monoclinic Be3ZnSeTe3 [Pm]
functional: HSE06
volume: 22.6 Å³/atom

rhombohedral Na2CdSnCl6 [R3]
functional: r2SCAN+SOC
volume: 26.2 Å³/atom

rhombohedral ordered PbHgSe1.5Te0.5 [R3m]
functional: PET-OMAD-S (machine-learned potential)
volume: 34.5 Å³/atom

tetragonal TaRu2Ag [I-4m2]
functional: PBEsol
volume: 14.9 Å³/atom

NaScMnCl6 [P312]
functional: HSE06
volume: 25.3 Å³/atom

tetragonal ordered WTiGe1.5Si2.5 [P4mm]
functional: r2SCAN+rVV10
volume: 14.2 Å³/atom

tetragonal ordered SnS0.5Se0.5 [I41/amd]
functional: optB88-vdW
volume: 27.5 Å³/atom

monoclinic ordered MgMnS1.5Te0.5 [Pm]
functional: r²SCAN
volume: 21.7 Å³/atom

tetragonal HfGeTe [P4/nmm]
functional: optB88-vdW
volume: 22.3 Å³/atom
experiment: volume = 21.22 Å³/atom (diffraction)

β-InSe [P63/mmc], -1% uniaxial deformation along [1-100]
functional: rVV10
volume: 30.7 Å³/atom

tetragonal Ga2SiS [I-42d], +1% uniaxial deformation along [100]
functional: r2SCAN+D4
volume: 21.3 Å³/atom

orthorhombic ordered Sc0.625In0.375N [Pmmm]
functional: r2SCAN0
volume: 11.7 Å³/atom

monoclinic ordered AlSiTe0.5S0.5 [P2/m]
functional: LDA
volume: 23.5 Å³/atom

tetragonal GeSi5 [I-4m2], -0.8% uniaxial deformation along [001]
functional: PET-OMat-S (machine-learned potential)
volume: 20.8 Å³/atom

triclinic RbCdIrI2Br2Cl2 [P1]
functional: PET-MAD-S 1.6 (machine-learned potential)
volume: 34.6 Å³/atom

LaPt2Ag3 [P6/mmm]
functional: OFR2
volume: 19.4 Å³/atom

cubic CaCdAgIn [F-43m]
functional: PET-OMAD-S (machine-learned potential)
volume: 21.7 Å³/atom

trigonal YScAu2Ge2 [P3m1]
functional: AM05
volume: 19.2 Å³/atom

monoclinic CdHg5Se2Te4 [Cm], P = 2 GPa
functional: HSE06
volume: 31.9 Å³/atom

monoclinic Ag2Na3H5 [C2/m]
functional: BEEF-vdW
volume: 17.6 Å³/atom

hexagonal ZrAgSi [P-6m2]
functional: PET-OMAD-S (machine-learned potential)
volume: 17.2 Å³/atom

tetragonal FeCu2Pt [P4/mmm]
functional: BEEF-vdW
volume: 13.4 Å³/atom

hexagonal Al4SiC4, +1% uniaxial deformation along [1-100]
functional: r²SCAN
volume: 11.3 Å³/atom
experiment: unstrained Al4SiC4 (P63mc): volume = 11.20 Å³/atom (298 K, diffraction)

monoclinic SnBrI3 [P21], P = 1 GPa
functional: r2SCAN+D3(BJ)
remark: doubtful
volume: 40.1 Å³/atom

tetragonal RbMgAgTe2 [I-4m2], -1% uniaxial deformation along [001]
functional: SCAN
volume: 31.5 Å³/atom

tetragonal ordered Cd0.5Zn0.5CuO2 [P-42m]
functional: PBEsol
volume: 11.5 Å³/atom

MgY2ScO [P4/mmm]
functional: r²SCAN
volume: 21.1 Å³/atom

orthorhombic V3Pd6Zn2Cd [Cmmm]
functional: HSEsol
volume: 14.0 Å³/atom

CdZn3S4 [Amm2]
functional: r²SCAN
volume: 20.9 Å³/atom

monoclinic AsFCl2 [Cm], P = 4.5 GPa
functional: r2SCAN+D3(BJ)
volume: 20.3 Å³/atom

tetragonal V8Ir [I4/mmm]
functional: HSE06
volume: 13.0 Å³/atom

monoclinic AuAg2Zn [C2/m]
functional: r²SCAN
volume: 16.5 Å³/atom